DFT results

Crystal	Space group	System	Method	Remark	Result	experiment
ScHf3Al12	P4mm	-1% uniaxial strain along [001]	PBE	-	lattice constant a 4.018 Å; lattice constant c 17.01 Å; density 5.468 g/cm³; mean distance to the nearest neighbour 2.841 Å; shortest distance from Sc to its first shell of neighbours 2.842 Å; longest distance from Sc to its first shell of neighbours 3.000 Å	-
GaTaCl<sub>8</sub>	P2	-	PBE	doubtful	mean electron effective mass 4.15 m_e	-
NaAuH<sub>2</sub>O<sub>2</sub>	Pm	-	SevenNet-l3i5 (machine-learned potential)	doubtful: it relaxed to a cell whose proportions differ from the given one's by over 8%	lowest optical phonon at the zone centre (negative if imaginary) -110.5 cm⁻¹	-
MgSnSeTe	P-6m2	-	rev-vdW-DF2	-	volume 35.8 Å³/atom	-
ZrTiV2O8	Cm	-	PBEsol	-	volume 12.2 Å³/atom	-
ScTiN<sub>2</sub>	P4/mmm	P = 10 GPa	rSCAN	-	density of states within about 0.2 eV of the Fermi level 0.266 states/eV per atom; mean Fermi velocity 7.028 10⁵ m/s	-
cuprite-type silver oxide	-	(001) plane strained biaxially by +1.6%	PBEsol	-	energy relative to the unstrained cell 0.104 meV/atom; mean in-plane stress, positive in tension 0.087 GPa	-
In2AlAsSb2	Pm	-	PBE	-	mean distance from the Al site to its 4 nearest neighbours 2.670 Å	-
CoCuGaSb	Pmc2<sub>1</sub>	(001) plane strained biaxially by -2%	PBEsol	-	density of states within about 0.2 eV of the Fermi level 0.333 states/eV per atom; energy relative to the unstrained cell 3.259 meV/atom; mean in-plane stress, positive in tension -1.798 GPa	-
InAlN<sub>2</sub>	R-3m	-	PW91	-	volume 10.7 Å³/atom	-
HfTiSn2O8	I-42m	-	LDA	-	mean electron effective mass 0.48 m_e	-
Na<sub>2</sub>CaSnO<sub>4</sub>	C2/m	(010) plane strained biaxially by +0.8%	LDA	-	calculated smallest direct gap 1.956 eV	-
SnSiGe2	R3m	-	MS2	-	formation energy 0.10 eV/atom	-
CdZnTiSe<sub>4</sub>	I-4	(001) plane strained biaxially by -1.5%	PBEsol	-	hole mass (harmonic mean over directions) 0.662 m_e; energy relative to the unstrained cell 2.105 meV/atom; mean in-plane stress, positive in tension -0.819 GPa	-
CaCdO2	P4/mmm	-	HSEsol+SOC	-	calculated smallest direct gap 2.739 eV	Cd0.5Ca0.5O (alloy, Fm-3m): optical gap = 2.83 eV
MgSiNSb	P3m1	-	PBEsol	-	bulk modulus 62 GPa	-